## tetragonal FeAgO4 (I-4), (100) biaxial strain, ε∥ = +1.6%, ε⊥ = 0
PBEsol+DMFT results
calculated Eg: 0.00 eV

## monoclinic Pb3Sn2CdTe6 (C2/m), under 1.5 GPa
hybrid DFT (HSE06) results
calculated Eg: 0.31 eV

## monoclinic SnC2O4 (C2/c)
RS-DDH results
calculated Eg: 4.61 eV

## rhombohedral MgSe (R-3m)
r2SCAN+D3(BJ) results
calculated Eg: 2.98 eV
lab value: MgSe (zincblende, F-43m): band gap = 4.0 eV

## trigonal BeZn2Se2Te (P3m1)
hybrid DFT (HSE06) results
calculated Eg: 1.69 eV

## rhombohedral CaSnO3 (R-3), shear strain of +2.25% between the [0001] and [1-100] directions
DFT (r2SCAN) results
calculated Eg: 3.73 eV
lab value: unstrained CaSnO3 (R-3): band gap = 4.4 eV (powder, optical absorption)

## cubic Sc3Si (Pm-3m)
HSE12 results
calculated Eg: 0.00 eV

## monoclinic Y4FeRuCo2 (Pm)
hybrid DFT (HSE06) results
calculated Eg: 0.00 eV

## monoclinic AlGaS2Te (Cc)
hybrid DFT (HSE06) results
calculated Eg: 2.97 eV

## tetragonal Nb4CrMoB4 (P4/m)
r2SCAN+rVV10 results
calculated Eg: 0.00 eV

## rhombohedral Ti2InC (R3m)
hybrid DFT (HSE06) results
calculated Eg: 0.00 eV
lab value: Ti2InC (P63/mmc): band gap = 0 eV (a metal, no gap)

## cubic LiSrHfNbO6 (F-43m)
B1WC results
calculated Eg: 3.90 eV